Simulation summary

| crystal | space group | case | functional | remark | result | experiment |
|---|---|---|---|---|---|---|
| stannite-type ZnCu2GeTe4 | - | at a pressure of 4 GPa | r2SCAN | - | lattice parameter a 5.898 Å; c-axis lattice parameter 11.74 Å; mass density 6.306 g/cm³; average distance from each atom to its closest neighbor 2.525 Å; mean Te-site bond distance (CN = 4) 2.551 Å | ZnCu2GeTe4 (I-42m) at ambient pressure: a = 5.954 Å (reported as stannite, Cu/Zn disorder likely, X-ray diffraction); ZnCu2GeTe4 (stannite, I-42m) at ambient pressure: density = 6.067 g/cm³ (300 K, X-ray) |
| tungsten molybdenum rhenium selenide WMo2ReSe8 | - | 2D sheet, cell parameters taken from WMo2ReS8 | optB86b-vdW | - | mean density of states in a window of roughly ±0.2 eV centred on E_F 0.471 states/eV per atom | - |
| SnSe (tin monoselenide) | - | 2D sheet, isotropic in-plane strain of +2% | PBEsol | doubtful: the k-points may have missed a band edge, or a crossing of bands | ionisation energy 4.5 eV | - |
| Sn2GeSeTe2 | #164 | - | r2SCAN | doubtful: it includes the strain energy of another functional's geometry | formation enthalpy -0.2 eV atom⁻¹ | - |
| magnesium zinc oxide MgZnO2 | #160 | +0.8% equibiaxial strain in (0001) | HSE06@PBE | - | calculated E_g (direct) 3.312 eV | MgZnO2 (alloy, P63mc): band gap = 4.5 eV (film) |
| Sn4S2TeSe | Pm | - | GW (G0W0@PBEsol) | - | calculated VBM–CBM gap 0.5 eV | - |
| lutetium yttrium aluminum oxide LuYAl2O6 | #123 | - | HSE06@PBE | - | calculated VBM–CBM gap 4.8 eV | - |
| tantalum tungsten chromium nitride Ta3W2Cr3N4 | #99 | +2.4% equibiaxial strain in (001) | r2SCAN | - | mean density of states in a window of roughly ±0.4 eV centred on E_F 0.372 states/eV per atom; energy relative to the unstrained structure 29.15 meV per atom; half-trace of the in-plane stress tensor (compression negative) 16.65 GPa | - |
| intermetallic PtMn2 | #71 | - | LDA | not the ground state; doubtful | average volume per atom 12 Å³/atom | - |
| rock-salt GaAs | Fm-3m | - | PBE | - | mean density of states in a window of roughly ±0.2 eV centred on E_F 0.586 states/eV per atom; average v_F 9.229 10⁵ m/s; energy relative to zinc blende 329.1 meV per atom | - |
| PdN6H12O4 | C2/m | +3.6% biaxial strain in the (001) plane, other dimensions held | r2SCAN+rVV10 | - | energy relative to the unstrained structure 2.118 meV per atom; half-trace of the in-plane stress tensor (compression negative) 1.612 GPa | - |
| intermetallic MoRu | #187 | +0.8% equibiaxial strain in (0001) | LDA | - | average volume per atom 14 Å³/atom | - |
| W3Cu2Al4 | C222 | - | PBEsol | - | average volume per atom 14 Å³/atom | - |
| NbWSi4 | P21/m | +2.4% biaxial strain in the (001) plane | MACE-MPA-0 (machine-learned potential) | - | energy relative to the unstrained structure 24.94 meV per atom; half-trace of the in-plane stress tensor (compression negative) 11.17 GPa | - |
| Ge2Bi2Te5 | #8 | -2% uniaxial strain parallel to [010] | SevenNet-l3i5 (machine-learned potential) | - | average volume per atom 33 Å³/atom | - |
| indium aluminum gallium selenide In3Al2GaSe6 | - | 2D sheet, isotropic in-plane strain of +1.5% | PET-MAD-S 1.6+D3(BJ) (machine-learned potential) | - | energy relative to the unstrained structure 3.786 meV per atom; average in-plane stress (tensile positive) 1.198 N/m | - |
| niobium tungsten telluride NbWTe4 | #187 | -2% equibiaxial strain in (0001) | optB88-vdW | - | mean density of states in a window of roughly ±0.2 eV centred on E_F 0.653 states/eV per atom | - |
| rh-indium(III) oxide | - | +3.6% equibiaxial strain in (0001) | PBEsol | - | energy relative to the unstrained structure 30.88 meV per atom; half-trace of the in-plane stress tensor (compression negative) 10.27 GPa | - |
| SrSi (strontium monosilicide) | #62 | - | r2SCAN | - | mean density of states in a window of roughly ±0.2 eV centred on E_F 0.238 states/eV per atom | - |
| Ga4AsSb3 | Cm | at 1 GPa | r2SCAN | - | lattice parameter a 14.02 Å; unit cell dimension b 4.239 Å; c-axis lattice parameter 7.329 Å; mass density 5.568 g/cm³; average distance from each atom to its closest neighbor 2.543 Å; shortest As–X distance (X in the first shell) 2.454 Å | - |
| SnZrSSe3 | - | 2D sheet | r2SCAN+SOC | - | calculated E_g (direct) 0.848 eV | - |
| GeSiCSn | #25 | - | LAK | doubtful: it includes the strain energy of another functional's geometry | formation enthalpy 0.5 eV atom⁻¹ | - |
| sodium lithium cadmium bromide Na3Li3CdBr8 | #12 | +1.5% equibiaxial strain in (100) | HSE06@PBE | - | calculated VBM–CBM gap 4.5 eV | - |
| intermetallic NiAgAl2 | #166 | - | MACE-MPA-0 (machine-learned potential) | - | formation enthalpy -0.2 eV atom⁻¹ | - |